DFT results

[DFT (PBE)] Sn3GePb2 (Imm2): compression modulus = 32 GPa
[MACE-MPA-0 (machine-learned potential)] Mg2HgZnO4 (P4mm): compression modulus = 117 GPa
[MACE-MPA-0+D3(BJ) (machine-learned potential)] SnCO4 (I-4, tetragonal): compression modulus = 36 GPa
[PET-OMat-S (machine-learned potential)] ScAlAs2 (P4/mmm, tetragonal): compression modulus = 80 GPa
[MACE-MPA-0 (machine-learned potential)] Ru4HgPb (P-6m2, hexagonal): compression modulus = 189 GPa
[PET-OMat-S (machine-learned potential)] Al8BSi5 (R-3m, rhombohedral): compression modulus = 67 GPa
[PET-MAD-S 1.6 (machine-learned potential)] NaCuClI (P4/mmm, tetragonal): compression modulus = 35 GPa
[r2SCAN meta-GGA] TiCo2Al (P4/mmm, tetragonal): compression modulus = 177 GPa
[PET-OMat-S (machine-learned potential)] Ru2Ni2CuAl5 (P2/m, monoclinic): compression modulus = 163 GPa
[MACE-MPA-0 (machine-learned potential)] Sc4GaAlAs6 (P3m1, trigonal): compression modulus = 60 GPa
[SevenNet-l3i5 (machine-learned potential)] MoIrCoNi (Pmmm): compression modulus = 264 GPa
[MACE-MPA-0 (machine-learned potential)] WTeO6 (P4/mmm, tetragonal): compression modulus = 167 GPa
[PET-OMAD-S (machine-learned potential)] Ge8Se7Te (C2/m): compression modulus = 61 GPa
[r2SCAN meta-GGA] Y2Sc5InN8 (P4/mmm): compression modulus = 195 GPa
[PET-OMAD-S (machine-learned potential)] Ga4AlAs5 (R3m, rhombohedral): compression modulus = 64 GPa
[MACE-MPA-0 (machine-learned potential)] VMnAlC (P3m1, trigonal), P3m1 order with 33% unlike pairs: compression modulus = 165 GPa
[DFT-LDA] rocksalt HfN (Fm-3m, cubic): compression modulus = 303 GPa; vs lab value: bulk modulus = 260 GPa
[SevenNet-0 (machine-learned potential)] SnGeSi2O8 (P2/m, monoclinic): compression modulus = 246 GPa
[DFT (PBE)] wurtzite MgTe (P63mc): compression modulus = 37 GPa
[r2SCAN meta-GGA] rutile-type NiF2: compression modulus = 130 GPa; vs lab value: bulk modulus = 120.7 GPa (adiabatic)
[PET-OMAD-S (machine-learned potential)] Zr2CSi (Pmc2_1, orthorhombic): compression modulus = 174 GPa
[WC] TiZn3 (Pm-3m, cubic), on the lattice of VZn3: compression modulus = 165 GPa
[MACE-MPA-0 (machine-learned potential)] CsCl-type AgLi: compression modulus = 40 GPa
[PW91] Ge-III: compression modulus = 52 GPa; vs lab value: bulk modulus = 76 GPa (Ge-III, st12, pressure derivative fixed at 5, compression)
[SevenNet-0 (machine-learned potential)] LaScAl2O6 (P4/mmm, tetragonal): compression modulus = 207 GPa
[SevenNet-l3i5+D3(BJ) (machine-learned potential)] CsRbCl2 (P4/mmm, tetragonal): compression modulus = 18 GPa
[PET-OMat-S (machine-learned potential)] MoTaW2 (Cmm2, orthorhombic): compression modulus = 257 GPa
[DFT (PBE)] bcc Mo: compression modulus = 263 GPa; vs lab value: bulk modulus = 262 GPa (bcc, 298 K, from elastic constants)
[DFT (PBEsol)] Ba2RuTiO6 (P4/mmm, tetragonal): compression modulus = 186 GPa
[PET-MAD-S 1.6 (machine-learned potential)] Pb2SSe (C2/m, monoclinic): compression modulus = 52 GPa
[GFN1-xTB (tight binding)] Al4P3N (Amm2, orthorhombic): compression modulus = 72 GPa
[PET-OMat-S (machine-learned potential)] CoSi2 (I4/mmm, tetragonal): compression modulus = 167 GPa; vs lab value: CoSi2 (Fm-3m): bulk modulus = 158 GPa (298 K, 660 A film on Si(100), from fitted C11 and C12, Brillouin scattering)